formula, symmetry, system, theory, remark, V/N [Å3/atom], measured
rhombohedral CaFr4P2, "R-3m, #166", -, r²SCAN, -, 54, -
Ag3BiSe4, Pmn21, -, r²SCAN, -, 28, -
trigonal Al2In, "P-3m1, #164", -, WC, -, 20, -
rhombohedral Nb3HfO8, "R-3m, #166", -, GGA-PBEsol, -, 10, -
tetragonal Pd6YSb, "P4/mmm, #123", -1.2% uniaxial strain parallel to [001], r²SCAN, -, 17, -
GeSc2Te4, I-4, -, r²SCAN, -, 37, -
orthorhombic Pd2SrAsP3, "Imm2, #44", under biaxial strain of -0.8% in the (010) plane, GGA-PBEsol, -, 20, -
rhombohedral CdPb3Se2Te2, "R-3m, #166", -, GGA-PBEsol, -, 29, -
monoclinic Ba2GeSe4, "P2_1/m, #11", -, GGA-PBEsol, -, 30, volume 30.72 Å³/atom (diffraction)
p-chloranil (C6Cl4O2), -, -, r2SCAN+D3(BJ), -, 17, "volume 17.01 Å³/atom (100 K, diffraction)"
orthorhombic MoV11, "Immm, #71", +1.5% uniaxial strain parallel to [010], r²SCAN, -, 14, -
tetragonal ZnCoTi2, "P4/mmm, #123", -, PET-OMat-S (machine-learned potential), -, 14, -
Tl2Ag2SeS, Pmma, -, r²SCAN, -, 25, -
tetragonal NiCs2F5, "P4/mmm, #123", -, r2SCAN+rVV10, -, 20, -
orthorhombic Ni14MoV, "Imm2, #44", -, GGA-PBEsol, -, 11, -
orthorhombic ordered Sn0.5Ge0.5, "Amm2, #38", -1.5% uniaxial strain parallel to [100], PET-OMAD-S (machine-learned potential), doubtful: it relaxed to a cell whose proportions differ from the given one's by over 8%, 23, -